## CoFeRhO4 (space group P4122)
r2SCAN+U results
VBM offset between the two spin channels: 0.30 eV
E_CBM(opposite spin) − E_CBM: 0.25 eV

## monoclinic Bi3TlLi2S6 (space group C2/m)
r2SCAN shifted to the HSE06 gap+SOC results
principal refractive index at 589 nm (38° from a): 3.59
index of refraction at 589 nm for light polarized 50° from the c-axis: 4.12
refractive index along the b axis at 589 nm: 4.15

## Ta2NbMo5 (space group I4/mmm)
r2SCAN results
mean Bader basin volume V_Bader of Ta: 15.4 Å^3
mean Bader basin volume V_Bader of Nb: 14.4 Å^3
mean Bader basin volume V_Bader of Mo: 17.2 Å^3

## orthorhombic PaTl3Te4 (space group Cmmm)
r2SCAN+rVV10 results
energy above the convex hull: 6 meV atom⁻¹
cohesive energy Ec: 3.61 eV per atom
ρ: 7.81 g/cm^3
formation energy E_f calculated with spin–orbit coupling (SOC): -0.585 eV per atom

## Y2ScMg8 (space group C2/m)
r2SCAN results
average volume per atom: 24 A^3/atom

## trigonal GaPbNaF6 (space group P312)
r2SCAN results
electronic band gap at the r2SCAN level without SOC: 5.32 eV

## B27 FeB
r2SCAN results
normalized volume derivative of the magnetic moment, (V/M)(dM/dV): 1.43
incompressibility K: 236 GPa
lab value: bulk modulus 248 GPa (powder, X-ray diffraction in a diamond anvil cell to 24 GPa)

## orthorhombic IrRh2Mo (space group Amm2)
r2SCAN results
ε2 at 3 eV excluding the intraband (Drude) term: 39
ε2 at 5 eV excluding the intraband (Drude) term: 9.4